DFT results

With r2SCAN, we obtain for monoclinic barium orthosilicate (Ba$_{2}$SiO$_{4}$) (#11) (remark: without LO-TO splitting) a top zone-centre optical mode of 909 cm⁻¹. Measurements on Ba2SiO4 (Pnma) find a highest zone-centre phonon of 910 cm⁻¹ (powder, Raman).

With r²SCAN+U, we obtain for monoclinic CoMnSc$_{2}$O$_{6}$ (#14) (remark: without LO-TO splitting) a top zone-centre optical mode of 664 cm⁻¹.